{"formula": "Hf2Ge", "sg": "I4/mcm, tetragonal", "case": "biaxially strained by +1.6% in the (110) plane", "xc": "LDA", "remark": "doubtful", "density of electronic states g(E) within roughly 0.2 eV on either side of the Fermi level [states/eV per atom]": 0.415}
{"formula": "FrCrF6", "sg": "R-3m", "case": "spins alternating (10-10) planes", "xc": "HSE06", "largest on-site spin moment [μB]": 1.029}
{"formula": "TbMnSb2", "sg": "P4/nmm, tetragonal", "xc": "PET-OMat-S (machine-learned potential)", "mean atomic volume [Å³ per atom]": 24.0}
{"formula": "Co2Ag3Al2", "sg": "C2/m, monoclinic", "case": "biaxially strained by -2.4% in the (001) plane", "xc": "EAM (force field)", "strain energy [meV/atom]": 9.014, "average in-plane stress (tensile positive) [GPa]": -4.026}
{"formula": "VP", "sg": "I41md, tetragonal", "xc": "PET-OMAD-S (machine-learned potential)", "bulk modulus K [GPa]": 183}
{"formula": "GeO2", "sg": "C2/m, monoclinic", "case": "+1% [001] uniaxial strain, lateral dimensions fixed", "xc": "DD-RSH-CAM+SOC", "calculated band-gap energy [eV]": 9.42, "measured": "unstrained GeO2 (rutile, P42/mnm): band gap 4.6 eV (single crystal, spectroscopic ellipsometry)"}
{"formula": "CaSnO3", "sg": "P4/mbm, tetragonal", "xc": "r2SCAN", "conduction-band effective mass [m_e]": 0.30}
{"formula": "Ti2VPtN", "sg": "P4/mmm", "case": "-1.5% biaxial strain in the (110) plane, other dimensions held", "xc": "r2SCAN", "average nearest-neighbor distance ⟨dNN⟩ [Å]": 2.134, "shortest N–X distance (X in the first shell) [Å]": 1.893, "maximum first-shell N–neighbour separation r_max [Å]": 2.048}
{"formula": "Sr2AgHgBi2", "sg": "P3m1, trigonal", "case": "biaxially strained by +1.5% in the (0001) plane", "xc": "r²SCAN+rVV10+SOC", "density of electronic states g(E) within roughly 0.4 eV on either side of the Fermi level [states/eV per atom]": 0.242}
{"formula": "NiVO4", "sg": "P2/c, monoclinic", "case": "lattice fixed to that of FeVO4", "xc": "BLYP", "density of electronic states g(E) within roughly 0.4 eV on either side of the Fermi level [states/eV per atom]": 0.479, "spin polarization around the Fermi energy [%]": 39.79, "largest on-site spin moment [μB]": 0.818}
{"formula": "SrSc2ZrO6", "sg": "P4/mmm", "xc": "TPSS", "remark": "doubtful: it includes the strain energy of another functional's geometry", "formation enthalpy [eV per atom]": -2.95}
{"formula": "LiAgPbSe2", "sg": "P2/c, monoclinic", "xc": "r2SCAN", "formation enthalpy [eV per atom]": -0.65}